Calculations on a neutral Pt-site vacancy (next to 12 Ni) in MnPt3Ni8 (P2/m) (24-atom supercell) with PBEsol yield a density of states within about 0.4 eV of the Fermi energy of 1.473 states/eV per atom, an electron spin polarization in an energy window around E_F of -35.68 %, a net spin magnetic moment per cell of 17.78 Bohr magnetons and a maximum spin magnetic moment on a single atom of 3.181 Bohr magnetons.
With HSE06, we obtain for the (010) surface of MgCd2SSe2 (Cmc2_1) (7.3 Å slab) a calculated band gap of 2.79 eV.
Calculations on a neutral B-site vacancy in PtPdAgB (R3m) (28-atom supercell) with r²SCAN yield a density of states within about 0.4 eV of the Fermi energy of 0.288 states/eV per atom.
Calculations on a neutral Nb-on-Au antisite in Nb2RhAu2 (Immm) (35-atom cell) with N12 yield a density of states within about 0.4 eV of the Fermi energy of 0.761 states/eV per atom.
Calculations on the (001) surface of Hf2TiO6 (P4_2/mnm) (4.7 Å slab) with r²SCAN+D3(BJ) yield a γ_surf of 2.86 J/m2.
Calculations on Bi2Si2O7 (C2/m) with HSE06 yield a calculated band gap of 3.49 eV.
Calculations on ScHfZnIn (P4mm) with r²SCAN yield a formation enthalpy of -0.33 eV per atom.
Calculations on ScHfGa6 (P4/mmm) with r²SCAN yield a density of states within about 0.4 eV of the Fermi energy of 0.306 states/eV per atom.
Calculations on a Te substitutional on As in ordered InP0.25As0.25Sb0.5 (P3m1) (1 out of 4) with HSE06 yield a calculated highest occupied to lowest unoccupied eigenvalue gap of 0.000 eV.
Calculations on HfTi2SiO8 (Cmm2) with HISS+SOC yield an average electron effective mass of 1.17 m_e.
Calculations on a Fe substitutional on Zn (site 3 of 3) in ordered ZnS0.4Se0.6 (Cm) (1 out of 15) with PBEsol (remark: doubtful) yield a calculated largest energy gap near the Fermi level of 0.513 eV. When ZnS0.4Se0.6 (alloy, F-43m) is measured, the band gap is 2.83 eV (film, optical transmittance).
Calculations on the (10-11) surface of CuGaSn (R-3m) (11.0 Å slab) with r²SCAN yield an E_vac − E_F of 4.40 eV.
With PBEsol, we obtain for the (10-11) surface of Au4In2Sb (R-3m) (9.3 Å slab) (remark: doubtful: the cells may differ in a second way, such as a distortion that only some of them made, so their differences needn't come from the stated change) an E_vac − E_F of 4.58 eV.
With r²SCAN, we obtain for a neutral interstitial Li atom in ordered Sn0.4Ge0.6 (C2/m) (30-atom supercell) a density of states within about 0.4 eV of the Fermi energy of 0.197 states/eV per atom.
Calculations on a Cl substitutional on Se (site 1 of 5) in ordered CdSe0.625Te0.375 (Pm) (1 out of 10) with N12 yield a calculated largest energy gap near the Fermi level of 0.224 eV and a calculated highest occupied to lowest unoccupied eigenvalue gap of 0.000 eV.
Calculations on a P substitutional on Ge (next to 4 Ge) in ordered Sn0.25Ge0.75 (R3m) (x_P = 16.7%) with LDA yield a density of states within about 0.4 eV of the Fermi energy of 0.181 states/eV per atom.
With SevenNet-l3i5 (machine-learned potential), we obtain for neutral antisite P on the Mn sublattice in BaMnRhP2 (I-4m2) (25-site supercell, all Δμ = 0 relative to the elemental phases) a defect formation energy of 2.08 eV.
With HSE06, we obtain for neutral antisite Sb on the vanadium sublattice in VPd6Sb (P4/mmm) (32-atom supercell) a density of states within about 0.4 eV of the Fermi energy of 0.308 states/eV per atom, an electron spin polarization in an energy window around E_F of 14.99 %, a net spin magnetic moment per cell of 6.679 Bohr magnetons and a maximum spin magnetic moment on a single atom of 2.089 Bohr magnetons.
Calculations on a C substitutional on Se in β-InSe (1 out of 16) with r²SCAN+D3(BJ) yield a length of lattice vector a of 4.010 Å, a cell length c of 16.73 Å, a mean dopant-site bond length (CN = 3) of 2.168 Å and a change in average atomic volume of -2.294 %.
With r²SCAN, we obtain for Mn substituting for Re in KReBr6 (R-3) (1 in 4) a length of lattice vector a of 6.965 Å, a cell length c of 18.85 Å, a mean dopant-site bond length (CN = 6) of 2.453 Å and a change in average atomic volume of -1.186 %.
With HSE06, we obtain for a S substitutional on O (site 1 of 4) in Ba2MgO3 (C2/c) (1 out of 12) a calculated largest energy gap near the Fermi level of 4.742 eV and a calculated highest occupied to lowest unoccupied eigenvalue gap of 4.742 eV.
Calculations on the (10-10) surface of TiCu2 (P6/mmm) (10.9 Å slab) with PBEsol yield a density of states within about 0.2 eV of the Fermi energy of 0.811 states/eV per atom.
Calculations on the (110) surface of TiV3 (Cmcm) (9.9 Å slab) with LDA (remark: doubtful: it includes the strain energy of another functional's geometry) yield a γ_surf of 2.46 J/m2.
With PBEsol, we obtain for Se substituting for Ni in Ni2GeO4 (Fd-3m) (1 in 8) a net spin magnetic moment per cell of 13.99 Bohr magnetons and a maximum spin magnetic moment on a single atom of 1.561 Bohr magnetons.